Simulation summary

compound; space group; case; theory; result; measured
AgInTe2 (silver indium telluride); Pna21; -; B1WC; calculated band gap 1.02 eV; AgInTe2 (I-42d): band gap = 0.96 eV
ordered Cd0.125Hg0.375Zn0.5Te; P3m1; -; SevenNet-0 (machine-learned potential); volume 32.9 Å³/atom; -
AgCuHfRb2Te4; C222; external pressure of 1 GPa; r2SCAN meta-GGA; calculated smallest direct gap 1.901 eV; -
SbSe2; C2/m; -; HSE12; calculated band gap 1.39 eV; -